With r²SCAN, we obtain for ZrAsN in Cmcm a cell volume per atom of 18.8 Å^3/atom.

When PbAl2O4 (P1) is measured, the volume is 14.14 Å³/atom (diffraction). With r²SCAN, we obtain for PbAl₂O₄ in Amm2 a cell volume per atom of 13.5 Å^3/atom.

Calculations on CsRbLaPd₅As₂ in Cmcm with r²SCAN yield a cell volume per atom of 24.2 Å^3/atom.

With r²SCAN, we obtain for BaZrP₂ in P4/nmm a cell volume per atom of 28.8 Å^3/atom.

With r²SCAN+rVV10, we obtain for ThOF₂ in P3̄c1 a cell volume per atom of 12.9 Å^3/atom.

With r²SCAN, we obtain for Rb2LiAlF6 in Fm-3m a cell volume per atom of 13.2 Å^3/atom.

Calculations on NbMo₂ZnN in P4/nmm with PBEsol yield a cell volume per atom of 13.2 Å^3/atom.

With r²SCAN, we obtain for BaLaMgNbO₆ in R3 a cell volume per atom of 13.2 Å^3/atom.

Calculations on TiNi₁₂Si₃ in Im3̄m with r²SCAN yield a cell volume per atom of 10.6 Å^3/atom.

With r²SCAN+rVV10, we obtain for Ba2NbO4 in I4/mmm a cell volume per atom of 15.9 Å^3/atom.

Calculations on Cs₄NiPtAs₄ in Pnnm with r²SCAN yield a cell volume per atom of 33.4 Å^3/atom.

Calculations on MnSn₅O₁₂ in Pmmm with r²SCAN+rVV10 yield a cell volume per atom of 11.6 Å^3/atom.

With r²SCAN+rVV10, we obtain for K₂ZnSnTe₄ in I4̄2m a cell volume per atom of 32.6 Å^3/atom.

Calculations on Ag₃₁SbO₁₆N₁₆S₈ in P1 with r²SCANh yield a cell volume per atom of 15.1 Å^3/atom.

Calculations on Y₄Ga₂O₉ in C2/m with HSE06 yield a cell volume per atom of 12.3 Å^3/atom.

Calculations on La₄Pd₃O₁₀ in C2/m with r²SCAN yield a cell volume per atom of 14.6 Å^3/atom.

With r²SCAN+rVV10, we obtain for MgAgAs-type TiPtGe a cell volume per atom of 17.4 Å^3/atom.

Experimentally, CsNbO3 (P21/c) has a volume of 18.67 Å³/atom (diffraction). Calculations on CsNbO₃ in Pbcm with r²SCAN yield a cell volume per atom of 21.0 Å^3/atom.

Calculations on Zr₂SeS in P4₂/n with r²SCAN yield a cell volume per atom of 22.9 Å^3/atom.

Calculations on CoRhGe₂ in P2₁ with r²SCAN yield a cell volume per atom of 13.5 Å^3/atom.

In the lab, Bi2Se3 (R-3m) shows a volume of 28.38 Å³/atom (diffraction). With r²SCAN+rVV10, we obtain for paraguanajuatite (Bi₂Se₃) a cell volume per atom of 29.1 Å^3/atom.

With r²SCAN, we obtain for BaRh₈Ga₆Bi₂ in P4/nmm a cell volume per atom of 17.3 Å^3/atom.

With HSE06, we obtain for Ti3O3N2 in Cmcm a cell volume per atom of 11.4 Å^3/atom.

With r²SCAN, we obtain for LaLu3Cr6O24 in C2 a cell volume per atom of 14.0 Å^3/atom.

With r²SCAN, we obtain for Co₁₃Ni₁₆ in I4̄3m a cell volume per atom of 10.8 Å^3/atom.

With r²SCAN, we obtain for La₂Pt in Pnnm a cell volume per atom of 34.4 Å^3/atom.

Calculations on AlSi₂₉C₂₉N in Cm with r²SCAN yield a cell volume per atom of 10.3 Å^3/atom.

Calculations on Tl₂HgCdInTa₃O₁₄ in C2/c with r²SCAN+rVV10 yield a cell volume per atom of 12.9 Å^3/atom.

With r²SCAN0, we obtain for SrZn6Pd7F42 in R-3 a cell volume per atom of 12.4 Å^3/atom.

With r²SCAN, we obtain for Pb₃HgRu₄O₁₄ in Pmna a cell volume per atom of 12.5 Å^3/atom.

With r²SCAN, we obtain for LiCu2PS4 in Pmn21 a cell volume per atom of 17.9 Å^3/atom.

Calculations on Bi₄Fe₈O₁₉ in P2/m with r²SCAN+U yield a cell volume per atom of 12.8 Å^3/atom.